| Formula | Space group | Method | Remark | Calculated band gap [eV] | experiment |
|---|---|---|---|---|---|
| Rb2Sn2Ge2O7 | P-3m1 | r2SCAN | - | 3.0 | - |
| Y6GeAs2Se3 | C2/m | r2SCAN | - | 0.0 | - |
| AgAu4In | Cmmm | HSE06 | - | 0.0 | - |
| orthorhombic HoSO₄F | #62 | HSE06 | 4f levels left out | 8.2 | - |
| Li3GaRh2O6 | C2/m | HSE06 | - | 3.8 | - |
| triclinic C₈H₁₅N₅O₈ | #2 | HSE06 | - | 4.8 | - |
| monoclinic ZnCdSe₂ | #8 | HSE06 | - | 1.9 | ZnCdSe2 (alloy, F-43m): band gap 2.1 eV (experimental value quoted from Adachi's 2009 compilation) |
| monoclinic VSrCsO₄ | #11 | HSE06 | - | 5.7 | - |
| hexagonal thallous arsenate | #173 | HSE06 | - | 3.4 | - |
| monoclinic NiCa₂C₂ | #15 | r2SCAN | - | 0.0 | - |
| Zn3V2O8 | Cmce | HSE06 | - | 4.3 | band gap 2.96 eV (powder, UV-vis absorption edge with integrating sphere) |
| triclinic Cd₃Ir₂H₁₂ | #1 | HSE06 | - | 3.6 | - |